With DFT-r2SCAN, we obtain for B2 RuAl (Pm-3m) (+4.5% shear strain between [110] and [001]) (remark: without LO-TO splitting) a highest zone-center phonon frequency of 355 cm-1.

Calculations on fluorite-type CoSi2 (under 15 GPa) with MACE-MPA-0 (machine-learned potential) (remark: without LO-TO splitting) yield a highest zone-center phonon frequency of 356 cm-1.

In experiments on unstrained O2Sn (rutile (cassiterite), P42/mnm), the highest zone-centre phonon is 773 cm⁻¹ (Raman). Calculations on cassiterite (O2Sn) ((001) in-plane biaxial strain of +1.5%) with DFT-PBEsol (remark: without LO-TO splitting) yield a highest zone-center phonon frequency of 708 cm-1.

With DFT-PBEsol, we obtain for C3HfTiW (P3m1) (remark: without LO-TO splitting) a highest zone-center phonon frequency of 669 cm-1.

With DFT-PBEsol, we obtain for Al2As2InP (I-4m2) ((001) in-plane biaxial strain of +1.5%) (remark: without LO-TO splitting) a highest zone-center phonon frequency of 386 cm-1.

With PW91, we obtain for Li5Zr2 (R-3m) (remark: without LO-TO splitting) a highest zone-center phonon frequency of 414 cm-1.

With PET-MAD-S 1.6 (machine-learned potential), we obtain for CHfRuW (P-6m2) (remark: without LO-TO splitting) a highest zone-center phonon frequency of 616 cm-1.

With PET-OMat-S (machine-learned potential), we obtain for L10 AuCu (P4/mmm) ((001) in-plane biaxial strain of +0.5%) (remark: without LO-TO splitting) a highest zone-center phonon frequency of 187 cm-1.

Calculations on AgPt (P-3m1) with PET-OMAD-S (machine-learned potential) (remark: without LO-TO splitting) yield a highest zone-center phonon frequency of 185 cm-1.

Calculations on HgS3Zn2 (I-4m2) with PET-OMat-S (machine-learned potential) (remark: without LO-TO splitting) yield a highest zone-center phonon frequency of 296 cm-1.

With PET-OMAD-S (machine-learned potential), we obtain for AuCu3-type YIn3 (Pm-3m) (remark: without LO-TO splitting) a highest zone-center phonon frequency of 163 cm-1.

In experiments on CSi (3C (zinc blende), F-43m) at ambient pressure, the highest zone-centre phonon is 797.5 cm⁻¹ (292 K, FTIR reflectance). Calculations on zinc-blende CSi (under 4 GPa) with PET-OMAD-S (machine-learned potential) (remark: without LO-TO splitting) yield a highest zone-center phonon frequency of 797 cm-1.